| crystal | symmetry | experiment | method | remark | result |
|---|---|---|---|---|---|
| ordered Cd0.2Hg0.8Se0.2Te0.8 | R3m | - | vdW-DF-cx | doubtful: it includes the strain energy of another functional's geometry | formation energy -0.13 eV per atom |
| IrSn2 | Fm-3m | volume 21.22 Å³/atom (diffraction) | r²SCAN | - | volume 21.5 Å³ per atom |